In the lab, AlNi (Pm-3m) shows a volume of 11.96 Å³/atom (diffraction). r²SCAN predicts that B2 AlNi [#221] has a V/N of 11.7 Å³ per atom.

Measurements on PtTe2 (P-3m1) find a volume of 24.43 Å³/atom (diffraction). GGA-PBEsol predicts that moncheite (PtTe₂) has a V/N of 24.2 Å³ per atom.

GGA-PBEsol gives NiAs-type NiBi [P63/mmc] a V/N of 18.9 Å³ per atom.

In experiments on Ag (P63/mmc), the volume is 18.04 Å³/atom (diffraction). GGA-PBE gives 4H-Ag [P63/mmc] a V/N of 17.8 Å³ per atom.

When unstrained TaV2 (Fd-3m) is measured, the volume is 15.29 Å³/atom (diffraction). PW91 predicts that C15 TaV2 [Fd-3m] (+3% biaxial strain in the (001) plane) has a V/N of 15.5 Å³ per atom.

GGA-PBEsol gives L12 Al₃Lu [#221] a V/N of 17.8 Å³ per atom.

GGA-PBEsol gives VNb₃N₄ [#187] a V/N of 9.9 Å³ per atom.

When unstrained AuLi3 (Fm-3m) is measured, the volume is 15.64 Å³/atom (diffraction). SCAN gives AuLi₃ [#225] (+1.5% uniaxial strain parallel to [001]) a V/N of 14.8 Å³ per atom.

In experiments on unstrained BP (F-43m), the volume is 11.68 Å³/atom (diffraction). GGA-PBEsol gives c-BP (+0.75% uniaxial strain parallel to [111]) a V/N of 11.6 Å³ per atom.

In experiments on Pt7Li (Fm-3m), the volume is 14.41 Å³/atom (diffraction). GFN1-xTB (tight binding) predicts that Pt₇Li [#225] has a V/N of 15.6 Å³ per atom.

GGA-PBEsol gives W₂Nb₂CN [#99] a V/N of 12.5 Å³ per atom.

Experimentally, BN (F-43m) has a volume of 5.91 Å³/atom (diffraction). r2SCAN+rVV10 predicts that cubic BN has a V/N of 5.9 Å³ per atom.